Simulation summary

r2SCAN+rVV10 predicts that Ga(OH)3·H2O (Pc, #7) (without spin polarization) has a calculated least direct gap of 5.03 eV.

r²SCAN predicts that MgZrF6 (Pn-3) has a density of 3.06 g/cm³, an energy above competing phases of -3 meV/atom and a cohesive energy of 5.55 eV/atom.

r2SCAN+D4 predicts that Si2AsH7 (Cmc2_1, #36) has a formation energy of 0.0 eV per atom.

PBE predicts that the gadolinium iron oxide Gd3FeO6 (Cmc2_1, #36) has a net magnetic moment of 1.6 μB per atom.

HSE06 gives the sodium lithium lutetium oxide NaLiLu2O4 (C2/c, #15) a volume of 12 Å³ per atom.

r2SCAN+rVV10 gives Rb2NaLuBr6 (I4/m) a formation energy of -2.0 eV per atom.

r2SCAN+U gives the cesium titanium fluoride Cs4Ti3F13 (I-4m2, #119) (remark: the magnetic order is undecided) a largest atomic moment of 0.71 μB, a magnetisation of 0.09 T and a lead of parallel spins over the best other order of 0.0 meV per magnetic atom.

HSE06 predicts that NaGaSe2S2 (P1) has a calculated band gap of 2.1 eV.

PBE predicts that the nickel hafnium tantalum oxide NiHfTaO6 (P4_2nm, #102) has a density of 8.19 g/cm³, an energy above competing phases of 102 meV/atom and a cohesive energy of 6.60 eV/atom.

r²SCAN gives TlAsS2 (P21/c) a volume of 27 Å³ per atom. Measurements on TlAsS2 (P21/c) find a volume of 25.61 Å³/atom (diffraction).

r2SCAN+U gives CsFe3(SeO3)2F6 (P-3m1) (remark: the magnetic order is undecided) a net magnetic moment of 0.3 μB per atom.

r2SCAN+U predicts that the cesium nickel fluoride Cs4Ni3F10 (Cmce, #64) has a density of 4.89 g/cm³ and an energy above competing phases of -4 meV/atom.

r²SCAN predicts that the Gd-Ag-Au-Al compound Gd3Ag2AuAl3 (P-62m, #189) has a volume of 21 Å³ per atom.

DD-r2SCANH with spin-orbit coupling predicts that CaPb2TeO6 (P2_1/c, #14) has an excess of the least direct gap over the band gap by DD-r2SCANH of 0.03 eV.

r2SCAN+rVV10 gives NaLa2(CO3)3F (P-6m2, #187) a density of 4.31 g/cm³, an energy above competing phases of -5 meV/atom and a cohesive energy of 6.30 eV/atom.

HSE06 predicts that the lithium iron niobium oxide Li3FeNbO5 (Cm, #8) has a net magnetic moment of 0.0 μB per atom.